Calculated properties

Experiment gives NbReSi (P-62m) a = 6.719, c = 3.485 Å (hexagonal ZrNiAl-type, 300 K, powder XRD). With PBEsol, we obtain for NbReSi (P-62m) a cell length a of 6.819 Å and a unit-cell edge length c of 3.278 Å.
Calculations on Zn incorporated on the Co sublattice (ZnCo) in cobalt blue (CoAl₂O₄) (1 in 4) with PBEsol yield a cell length a of 8.112 Å, an average of the 4 shortest interatomic distances from the doping site of 1.949 Å and a relative change in volume per atom of 0.046 %.
Calculations on F incorporated on the O sublattice (FO) in PbSiO₃ (lead(II) metasilicate) (Pm-3m, cubic) (1 in 24) with PBE yield a cell length a of 3.779 Å, an average of the 2 shortest interatomic distances from the doping site of 2.114 Å and a relative change in volume per atom of 2.939 %.
Experimentally, TaNO (P21/c) has a = 4.967, b = 5.035, c = 5.183 Å (baddeleyite (monoclinic), 300 K, powder XRD, on the paper's own axes). With PBE, we obtain for beta-TaNO (P2₁/c, monoclinic) a cell length a of 5.006 Å, a unit-cell parameter b of 5.064 Å and a unit-cell edge length c of 5.221 Å.
When MnAu2 (I4/mmm) is measured, a = 3.363 Å (body-centred tetragonal, powder, Debye-Scherrer X-ray diffraction). With PBE, we obtain for MnAu₂ (I4/mmm, tetragonal) a cell length a of 3.388 Å and a unit-cell edge length c of 8.815 Å.
With PBEsol, we obtain for Si substituting for Ti in rutile TiO2 (P42/mnm) (1 in 8) a cell length a of 4.551 Å, a unit-cell edge length c of 2.920 Å, an average of the 6 shortest interatomic distances from the doping site of 1.828 Å and a relative change in volume per atom of -2.949 %.
Calculations on ordered Hg₀.₈Zn₀.₂Te (Cm, monoclinic) with PBEsol yield a cell length a of 7.873 Å, a unit-cell parameter b of 4.546 Å and a unit-cell edge length c of 18.76 Å.
Calculations on Si incorporated on the Sb sublattice (SiSb) in ordered InSb₀.₂₅P₀.₇₅ (P-43m, cubic) (1 in 4) with r²SCAN yield a cell length a of 6.034 Å, an average of the 4 shortest interatomic distances from the doping site of 2.543 Å and a relative change in volume per atom of -1.621 %.